Within r²SCAN, L12 NbZn3 is found to have a density of 8.08 g/cm³, an energy above competing phases of -25 meV/atom, a cohesive energy of 2.91 eV/atom and a states at Fermi level of 0.32 per eV per atom. VMnAs2 (space group P-3m1) was studied in r2SCAN+rVV10, where its volume equals 16 Å³/atom. Li2CrCl2F2 (space group Fdd2) was studied in r2SCAN+U, where its largest atomic moment equals 3.04 μB, its magnetisation equals 0.00 T and its lead of parallel spins over the best other order equals -3.5 meV per magnetic atom. Within r²SCAN, La3Co2Sn7 (space group Cmmm) is found to have a density of 7.64 g/cm³, an energy above competing phases of 4 meV/atom, a cohesive energy of 4.22 eV/atom and a states at Fermi level of 0.60 per eV per atom. MnTe (space group P-3m1) was studied in r2SCAN+rVV10, where its volume equals 30 Å³/atom. Experiment gives MnTe (P63/mmc) a volume of 25.70 Å³/atom (300 K, diffraction). Within r²SCAN, Cs2TiBr6 (space group Fm-3m) is found to have a density of 4.15 g/cm³, an energy above competing phases of -81 meV/atom and a cohesive energy of 3.32 eV/atom. Within PBE, La2SbO3(BO3) (space group Pm) is found to have a volume of 15 Å³/atom. Within r2SCAN+D4, LiAlAsCl7 (space group P6_3mc) is found to have a volume of 29 Å³/atom. Within PBE, HgSe (space group P6422) is found to have a computed band gap of 0.0 eV. In the lab, HgSe (F-43m) shows a band gap of 0.0 eV (zero-gap material). Within r2SCAN+U, Bi2MgFeO6 (space group R3) is found to have a net moment of 0.0 μB/atom. ZnTi(BO3)2 (space group R-3) was studied in HSE06, where its energy of formation equals -2.5 eV/atom. Co9P (space group R32) was studied in r²SCAN, where its largest atomic moment equals 2.00 μB, its magnetisation equals 1.68 T, its size of the spin polarisation at Fermi level equals 65 % and its lead of parallel spins over the best other order equals 183 meV per magnetic atom.